Simulation summary

## anatase hafnium oxide [I41/amd]
SevenNet-0 (machine-learned potential) results
energy difference ΔE with respect to the P21/c phase: 8.18 meV/atom

## WNb2ReS8 [Pmm2], -2% equibiaxial strain in (001)
GFN1-xTB (tight binding) results
remark: doubtful: it relaxed to a cell whose proportions differ from the given one's by over 8%
N(E) within ~0.4 eV of E_F: 0.424 states/eV per atom
energy relative to the unstrained structure: 5.724 meV/atom
average in-plane stress (tensile positive): -3.118 GPa

## chromium diantimonide [Pnn2]
GGA-PBEsol results
magnetization M: 0.00 μB/atom
experiment: CrSb2 (I4/mcm): saturation moment per atom = 0.4 μB (saturation moment)

## Sn2GePb [Pm]
GGA-PBEsol results
N(E) within ~0.4 eV of E_F: 0.201 states/eV per atom

## Sb3N5 [Imm2]
DFT-LDA results
remark: doubtful
N(E) within ~0.2 eV of E_F: 0.019 states/eV per atom

## Al2PAs [P-4m2]
GGA-PBE results
lowest optical phonon frequency at Γ (imaginary shown as negative): 120.4 1/cm

## Ta3VO10 [Pm]
HSE results
calculated E_g^dir: 3.469 eV

## NbReMo2S8 [P-6m2]
GFN1-xTB (tight binding) results
remark: doubtful: it relaxed to a cell whose proportions differ from the given one's by over 8%; without LO-TO splitting
ω_max(Γ): 398 1/cm

## In6AlAs7 [Cm], -1.6% uniaxial strain parallel to [100]
r²SCAN results
cell volume per atom: 27.4 Å³ per atom

## CaI2 [Pnnm]
HSE06@PBE results
calculated E_g^dir: 4.622 eV

## tungsten phosphide [P-6m2]
PET-OMAD-S (machine-learned potential) results
remark: without LO-TO splitting
ω_max(Γ): 405 1/cm

## SnPtS4 [C2/m]
r²SCAN+rVV10 results
cell volume per atom: 21.3 Å³ per atom

## half-Heusler TiNiSi, biaxially strained by -3.6% in the (110) plane, cell otherwise fixed
PET-MAD-S 1.6 (machine-learned potential) results
energy relative to the unstrained structure: 51.70 meV/atom
average in-plane stress (tensile positive): -17.87 GPa

## Bi2O3 [Fdd2]
GGA-PBE results
cell volume per atom: 18.6 Å³ per atom
experiment: Bi2O3 (P-421c): volume = 16.91 Å³/atom (diffraction)

## Mn2Sb [P-62m]
GGA-PBE results
E_f: 0.21 eV/atom
experiment: Mn2Sb (P4/nmm): formation enthalpy = -27 kJ/mol (give or take 0.015, at 298 K, by direct synthesis calorimetry)

## LaAlSe3 [R-3c]
PET-MAD-S 1.6 (machine-learned potential) results
cell volume per atom: 23.9 Å³ per atom

## LuIn3 [Pm-3m], -1.2% equibiaxial strain in (001)
GGA-PBEsol results
N(E) within ~0.2 eV of E_F: 0.420 states/eV per atom
energy relative to the unstrained structure: 2.524 meV/atom
average in-plane stress (tensile positive): -1.428 GPa

## silica [P6222]
MACE-MPA-0 (machine-learned potential) results
remark: without LO-TO splitting
ω_max(Γ): 1162 1/cm
experiment: SiO2 (P42/mnm): highest zone-centre phonon = 966.2 cm⁻¹ (Raman)

## MgZr2P3Cl [P4/mmm]
MACE-MPA-0 (machine-learned potential) results
lowest optical phonon frequency at Γ (imaginary shown as negative): 57.20 1/cm

## RbZnVF6 [Imma]
PBE+U results
maximum local spin moment: 1.900 Bohr magnetons

## BiGa2AlN4 [Pm]
GGA-PBE results
⟨d⟩ from the Bi site to its 4 NNs: 2.339 Å

## Ge2SSe [P21/c]
r²SCAN+rVV10 results
cell volume per atom: 22.5 Å³ per atom

## W3MoO12 [P4]
SCAN results
remark: doubtful: it includes the strain energy of another functional's geometry
E_f: -2.22 eV/atom

## W3MoGeSi7 [Cm], +3.6% equibiaxial strain in (001)
GGA-PBEsol results
cell volume per atom: 14.3 Å³ per atom

## rock-salt TiN [Fm-3m], -1.5% biaxial strain in the (001) plane
MEAM (force field) results
cell volume per atom: 9.3 Å³ per atom
experiment: unstrained TiN (Fm-3m): volume = 9.49 Å³/atom (diffraction)

## WMn2Al [Fm-3m]
GGA-PBEsol results
N(E) within ~0.2 eV of E_F: 0.770 states/eV per atom
avg. Fermi velocity v_F: 2.366 10⁵ m/s
spin polarization near E_F: -66.62 %
maximum local spin moment: 0.579 Bohr magnetons

## CoNbMo2O10 [P4mm]
PET-OMat-S (machine-learned potential) results
lowest optical phonon frequency at Γ (imaginary shown as negative): -60.98 1/cm

## SnSi2O6 [C2/c]
GGA-PBEsol results
calculated band gap: 3.23 eV

## SnSiS2Se2 [C2], +3% equibiaxial strain in (001)
GGA-PBEsol results
unit cell dimension a: 8.403 Å
b-axis lattice constant: 9.732 Å
lattice parameter c: 5.697 Å
ρ: 3.732 g/cc
mean distance to the closest neighbouring atom: 2.238 Å
shortest center-to-vertex distance in the Sn coordination polyhedron: 2.452 Å

## hexagonal yttrium oxide [P-3m1], biaxially strained by +2% in the (10-10) plane, cell otherwise fixed
r²SCAN results
calculated E_g^dir: 5.045 eV
experiment: unstrained Y2O3 (Ia-3): band gap = 5.6 eV (approximate value)

## cubic perovskite lanthanum chromite
optB86b-vdW results
remark: not the ground state
maximum local spin moment: 2.633 Bohr magnetons
experiment: LaCrO3 (perovskite, Pnma): ordered moment = 2.8 μB (for Cr)

## gallium phosphide [R-3m], 4 GPa
GGA-PBE results
effective mass of electrons: 0.28 m₀
experiment: GaP (F-43m): electron mass = 0.25 m_e (n-type, cyclotron mass, B along [100], pulsed-field cyclotron resonance)